First-principles data

monoclinic osmium trioxide (OsO₃) [P2₁/c]; r²SCAN+rVV10; largest atomic moment 0.73 μB; magnetisation 0.00 T; size of the spin polarisation at Fermi level 0.00 %; lead of parallel spins over the best other order -81.8 meV per magnetic atom
cubic Ti₆MnSb [Pm3̄]; DFT-PBEsol; largest atomic moment 2.33 μB; magnetisation 0.14 T; size of the spin polarisation at Fermi level 5 %; lead of parallel spins over the best other order 60 meV per magnetic atom
LaMo2O6 [P21]; r²SCAN+U; largest atomic moment 1.05 μB; magnetisation 0.00 T; lead of parallel spins over the best other order -3 meV per magnetic atom
HfFe3Co8Ga4 [R-3m]; DFT-r2SCAN; largest atomic moment 2.98 μB; magnetisation 1.01 T; size of the spin polarisation at Fermi level 28 %; lead of parallel spins over the best other order 12 meV per magnetic atom
monoclinic MnZr₃N₅ [P2/m]; r²SCAN+rVV10; largest atomic moment 3.09 μB; magnetisation 0.00 T; lead of parallel spins over the best other order -21 meV per magnetic atom
monoclinic Ba₂MnF₇ [Cc]; r²SCAN+U; largest atomic moment 3.29 μB; magnetisation 0.00 T; lead of parallel spins over the best other order -22 meV per magnetic atom
monoclinic TiMoSi₂ [P2₁/m]; DFT-r2SCAN (remark: the magnetic order is undecided); largest atomic moment 0.40 μB; magnetisation 0.00 T; size of the spin polarisation at Fermi level 0.00 %; lead of parallel spins over the best other order -2 meV per magnetic atom
CoPd7S2 [P1]; DFT-r2SCAN; largest atomic moment 1.90 μB; magnetisation 0.00 T; size of the spin polarisation at Fermi level 0.00 %; lead of parallel spins over the best other order -15 meV per magnetic atom
triclinic Bi₂IrO₅(O₂) [P1]; r²SCAN+rVV10; largest atomic moment 0.54 μB; magnetisation 0.00 T; size of the spin polarisation at Fermi level 9 %; lead of parallel spins over the best other order -22 meV per magnetic atom
BaMgVF6 [P-31m]; r²SCAN+U; largest atomic moment 2.27 μB; magnetisation 0.00 T; lead of parallel spins over the best other order -40 meV per magnetic atom
cubic FeCo₂Zn [Fm3̄m]; DFT-PBEsol; largest atomic moment 2.59 μB; magnetisation 1.25 T; size of the spin polarisation at Fermi level 55 %; lead of parallel spins over the best other order 114 meV per magnetic atom
BaCu2O3 [P41212]; r²SCAN+U; largest atomic moment 0.61 μB; magnetisation 0.00 T; lead of parallel spins over the best other order -49.3 meV per magnetic atom
tetragonal MnCoIr₂ [P4/mmm]; DFT-r2SCAN (remark: the magnetic order is undecided); largest atomic moment 3.46 μB; magnetisation 0.48 T; size of the spin polarisation at Fermi level 20 %; lead of parallel spins over the best other order -213 meV per magnetic atom
orthorhombic Mn₅Al₂Si₃ [Cmmm]; DFT-r2SCAN; largest atomic moment 2.91 μB; magnetisation 0.00 T; size of the spin polarisation at Fermi level 0.00 %; lead of parallel spins over the best other order -38 meV per magnetic atom
Ti2NiB3 [P-3m1]; DFT-r2SCAN; largest atomic moment 0.38 μB; magnetisation 0.00 T; size of the spin polarisation at Fermi level 0.00 %; lead of parallel spins over the best other order -5 meV per magnetic atom
Co2RhSi [P-3m1]; DFT-r2SCAN (remark: the magnetic order is undecided); largest atomic moment 2.08 μB; magnetisation 0.82 T; size of the spin polarisation at Fermi level 53 %; lead of parallel spins over the best other order 0.0 meV per magnetic atom
monoclinic Sr₄Ni₂O₇ [C2/m]; r²SCAN+U (remark: the magnetic order is undecided); largest atomic moment 1.09 μB; magnetisation 0.13 T; size of the spin polarisation at Fermi level 13 %; lead of parallel spins over the best other order 1 meV per magnetic atom
trigonal Li₂MnRh₂O₅ [P3m1]; r²SCAN+U; largest atomic moment 3.87 μB; magnetisation 0.00 T; lead of parallel spins over the best other order -203 meV per magnetic atom
orthorhombic Cs₂MoOCl₅ [Cmcm]; r²SCAN+U+rVV10; largest atomic moment 0.42 μB; magnetisation 0.00 T; lead of parallel spins over the best other order -1 meV per magnetic atom
Mn2Tl3As2 [I4/mmm]; DFT-r2SCAN; largest atomic moment 3.90 μB; magnetisation 0.00 T; size of the spin polarisation at Fermi level 0.00 %; lead of parallel spins over the best other order -380 meV per magnetic atom
monoclinic La₆Gd₂O₁₁ [Pm]; DFT-r2SCAN; largest atomic moment 6.88 μB; magnetisation 0.00 T; lead of parallel spins over the best other order -18 meV per magnetic atom
tetragonal ZrRuO₄ [I4₁md]; DFT-r2SCAN; largest atomic moment 1.05 μB; magnetisation 0.00 T; lead of parallel spins over the best other order -92 meV per magnetic atom
Mn2Nb9S6 [P-62m]; r²SCAN+rVV10; largest atomic moment 1.28 μB; magnetisation 0.00 T; size of the spin polarisation at Fermi level 0.00 %; lead of parallel spins over the best other order -18 meV per magnetic atom
monoclinic LaV₃O₆ [C2/m]; r²SCAN+U; largest atomic moment 1.47 μB; magnetisation 0.00 T; lead of parallel spins over the best other order -77 meV per magnetic atom
monoclinic calcium chromite (CaCr₂O₄) [C2/m]; r²SCAN+U; largest atomic moment 2.42 μB; magnetisation 0.00 T; lead of parallel spins over the best other order -44 meV per magnetic atom; vs experiment: CaCr2O4 (Pnma): ordered moment 2.88 μB (for Cr, 1.5 K, neutron powder diffraction)
tetragonal HfNi₄As₄ [I4/mmm]; r²SCAN+rVV10 (remark: the magnetic order is undecided); largest atomic moment 0.18 μB; magnetisation 0.00 T; size of the spin polarisation at Fermi level 0.00 %; lead of parallel spins over the best other order -1 meV per magnetic atom
NiMnO3 [P-1]; DFT-r2SCAN; largest atomic moment 2.45 μB; magnetisation 0.24 T; lead of parallel spins over the best other order -95 meV per magnetic atom; vs experiment: NiMnO3 (R-3): ordered moment 2.2 μB (for Mn, neutron diffraction); NiMnO3 (ilmenite, R-3): saturation magnetisation 0.126 T (298 K)
tetragonal FeRhAl₂ [I4/mmm]; DFT-r2SCAN; largest atomic moment 2.16 μB; magnetisation 0.00 T; size of the spin polarisation at Fermi level 0.00 %
orthorhombic V₂Pd₂Pt [Immm]; DFT-r2SCAN; largest atomic moment 1.52 μB; magnetisation 0.00 T; size of the spin polarisation at Fermi level 0.00 %; lead of parallel spins over the best other order -114 meV per magnetic atom
ScNb(BO3)2 [R-3]; DFT-r2SCAN; largest atomic moment 1.05 μB; magnetisation 0.00 T; lead of parallel spins over the best other order -7 meV per magnetic atom
rhombohedral MnZrO₃ [R3c]; r²SCANh; largest atomic moment 4.15 μB; magnetisation 0.00 T; lead of parallel spins over the best other order -34 meV per magnetic atom
hexagonal CuHfO₃ [P6₃/mmc]; r²SCAN+U; largest atomic moment 0.65 μB; magnetisation 0.00 T; lead of parallel spins over the best other order -7 meV per magnetic atom